Calculated properties

alpha-germanium monotelluride in R3m, rhombohedral, pressure: 1.5 GPa; PBEsol; V/N 25 A^3/atom; vs experimental value: GeTe (Fm-3m) at ambient pressure: volume 27.27 Å³/atom (diffraction)
Mg4PbSiO8 in F-43m; PBE; calculated band gap 1.8 eV
rock-salt LaAs in Fm-3m; PBEsol; density ρ 6.216 g/cc; mean nearest-neighbour distance 3.057 angstrom; a 6.114 angstrom; average distance from the La site to its 6 nearest neighbors 3.057 angstrom; vs experimental value: a = 6.14 Å (rock salt)
HfTaNbN3 in Imm2, orthorhombic, pressure: 4 GPa; PET-OMat-S (machine-learned potential); V/N 11 A^3/atom
PbGeSi4N8 in R3m; PBE; V/N 10 A^3/atom
Sr4Te3Se in Pm-3m, cubic, using the Ca4Te3Se cell parameters; SevenNet-0 (machine-learned potential); longitudinal wave velocity of the polycrystalline aggregate 4.421 km s⁻¹; transverse sound velocity vt of the polycrystalline aggregate 2.146 km s⁻¹; Debye temperature (elastic) 227.5 K
SnGeSi2N4 in I-4, tetragonal; PBEsol; V/N 13 A^3/atom
InGa2AlSb4 in R3m, rhombohedral, -2% axial strain in the [11-20] direction; LDA; elastic strain energy 2.925 meV/atom; uniaxial stress (tension positive) -1.631 GPa
Cs2BrI in P4/mmm; LDA; modulus of rigidity (Hill average) 12.99 GPa; polycrystalline Young's modulus (Hill) 32.90 GPa; C11 39.25 GPa; C12 15.29 GPa; C13 15.48 GPa
Ba2PbAs2 in Cmc21, orthorhombic; PBEsol (remark: doubtful: the gap is so narrow that the bands may be inverted); effective mass of electrons 0.37 mₑ
molybdenum monophosphide in P63/mmc, hexagonal, (0001)-plane biaxial strain: +3%; SevenNet-l3i5 (machine-learned potential); elastic strain energy 8.107 meV/atom; half-trace of the in-plane stress tensor (compression negative) 2.942 GPa
SnGe3S4 in Pm, monoclinic; rev-vdW-DF2; enthalpy of formation -0.4 eV atom⁻¹